DFT results

Q: What does HISS give for LiFeCl4 (I-4, no. 82) (remark: doubtful: it relaxed to a cell whose proportions differ from the given one's by over 8%)?
A: The lowest zone-centre optic mode frequency (negative when imaginary) is 45.19 cm^-1.

Q: What does DFT-r2SCAN give for ordered Ta2CSi0.5Ge0.5 (P-6m2, no. 187)?
A: The average DOS within approximately ±0.2 eV of the Fermi level is 0.301 states/eV per atom.

Q: What does CHGNet 0.3.0 (machine-learned potential) give for TiN (R3m, no. 160)?
A: The average volume per atom is 9.7 Å³ per atom.
Experimentally, TiN (Fm-3m) has a volume of 9.49 Å³/atom (diffraction).

Task: estimate the MS-B86bl result for RuNi (P-3m1, no. 164).
Answer: average DOS within approximately ±0.2 eV of the Fermi level 1.275 states/eV per atom and avg. Fermi velocity v_F 2.916 10⁵ m/s

Task: estimate the BLYP result for CsBrF2 (P6_3/mmc, no. 194) (remark: doubtful: it relaxed to a cell whose proportions differ from the given one's by over 8%).
Answer: directionally averaged hole effective mass (harmonic mean) 4.149 m_e, Hill shear modulus 1.71 GPa, modulus of elasticity (Hill average) 4.89 GPa, elastic stiffness c11 16.38 GPa and elastic stiffness c12 10.11 GPa

Task: estimate the B3LYP result for ordered TiPtGe0.5Si0.5 (R3m, no. 160).
Answer: calculated E_g^dir 2.394 eV

Q: What does DFT-r2SCAN give for PtNiCu2 (Pmm2)?
A: The unit-cell parameter a is 2.662 Å, the unit cell dimension b is 3.569 Å, the lattice parameter c is 5.198 Å, the calculated density is 12.81 g/cm³, the mean NN distance is 2.529 Å and the mean interatomic distance between platinum and its 12 nearest neighbouring atoms is 2.612 Å.

Task: estimate the optB88-vdW result for Mn5Si (R32, no. 155) (remark: doubtful: the cell isn't fully relaxed).
Answer: E_form -0.10 eV per atom

Q: What does MACE-MPA-0 (machine-learned potential) give for Ba2As (I4/mmm, no. 139) (ε_biax = -1.5% in the (100) plane)?
A: The lowest zone-centre optic mode frequency (negative when imaginary) is 29.81 cm^-1.

Q: What does HISS give for ordered MgCuAs0.75P0.25 (I4mm, no. 107)?
A: The average volume per atom is 16.1 Å³ per atom.

Q: What does DFT-r2SCAN give for BiSbO3 (Pna2_1, no. 33) (uniaxially strained by -3% along [100])?
A: The calculated band gap is 2.91 eV.

Task: estimate the MACE-MPA-0 (machine-learned potential) result for CaInO2Cl (C2/m, no. 12).
Answer: average volume per atom 19.3 Å³ per atom

Q: What does TASK give for ordered YSc0.5In0.5N2 (P4mm, no. 99) ((001) plane strained biaxially by +2%, remaining dimensions unchanged)?
A: The calculated E_g^dir is 1.460 eV.

Q: What does DFT-HSE06 give for HfAgNiCu (Pmmm) (on the lattice of HfRhNiCu)?
A: The average DOS within approximately ±0.2 eV of the Fermi level is 0.653 states/eV per atom, the electron spin polarization in an energy window around E_F is -0.64 % and the largest local spin magnetic moment μ_spin is 0.517 Bohr magnetons.

Task: estimate the vdW-DF-cx result for SrLaAu2P2 (P-3m1).
Answer: average volume per atom 22.6 Å³ per atom

Task: estimate the r2SCAN+SOC result for B19 TiAu martensite.
Answer: magnetic moment per atom 0.57 μ_B/atom

Q: What does DFT-PBEsol give for CuY3N (Pm-3m, no. 221)?
A: The calculated density is 5.556 g/cm³, the mean NN distance is 2.537 Å, the unit-cell parameter a is 4.686 Å and the ⟨d_NN⟩ (Cu site, 12-fold coordination) is 3.314 Å.

Task: estimate the HISS result for MgPdZn2 (P4/mmm, no. 123).
Answer: average DOS within approximately ±0.2 eV of the Fermi level 0.240 states/eV per atom and avg. Fermi velocity v_F 12.88 10⁵ m/s

Q: What does DFT-r2SCAN give for YVO4 (Cmcm, no. 63)?
A: The E_form is -3.24 eV per atom.

Q: What does DFT-PBEsol give for In4Al2As3P3 (P3m1, no. 156)?
A: The m_e* is 0.06 m_e.

Task: estimate the DFT (LDA) result for Sn3Ge2CPb2 (R3m, no. 160).
Answer: average volume per atom 26.7 Å³ per atom

Task: estimate the BEEF-vdW result for MnRh2Ga (Fm-3m) (+1.5% uniaxial strain along [001]).
Answer: magnetic moment per atom 1.05 μ_B/atom

Task: estimate the DFT-HSE06 result for ZrV2O4 (Imma) (on the lattice of TiV2O4).
Answer: lowest zone-centre optic mode frequency (negative when imaginary) 109.6 cm^-1

Task: estimate the DFT-r2SCAN result for GaAl3As3Bi (Pmm2, no. 25).
Answer: calculated band gap 0.82 eV

Task: estimate the r2SCAN+rVV10 result for CrGa (P2_13, no. 198) (remark: not the ground state; doubtful).
Answer: average volume per atom 13.1 Å³ per atom
Measurements on CrGa (R-3m) find a volume of 13.78 Å³/atom (diffraction).

Task: estimate the DFT-r2SCAN result for Al2NP (P3m1, no. 156) (ε_biax = +0.8% in the (11-20) plane).
Answer: lowest zone-centre optic mode frequency (negative when imaginary) 160.9 cm^-1

Task: estimate the HSE06+D3(BJ) result for Zr2SiAsTe2 (P-4m2, no. 115).
Answer: lowest zone-centre optic mode frequency (negative when imaginary) 80.76 cm^-1

Q: What does MS1 give for Ga2SnSi3O11 (P1, no. 1)?
A: The calculated E_g^dir is 3.093 eV.

Task: estimate the DFT-r2SCAN result for InGa3NAs3 (Pm) (remark: without LO-TO splitting).
Answer: highest Γ-point phonon frequency 549 cm^-1

Task: estimate the Hartree-Fock result for LaIrPoO6 (P312, no. 149).
Answer: calculated E_g^dir 11.12 eV

Task: estimate the DFT-r2SCAN result for BeMgSe2 (C2, no. 5).
Answer: unit-cell parameter a 5.475 Å, unit cell dimension b 5.474 Å, lattice parameter c 5.733 Å, calculated density 3.697 g/cm³, mean NN distance 2.352 Å and mean interatomic distance between magnesium and its 4 nearest neighbouring atoms 2.538 Å

Q: What does DFT-PBEsol give for ordered PbS0.25Te0.75 (R-3m, no. 166)?
A: The calculated band gap is 0.48 eV.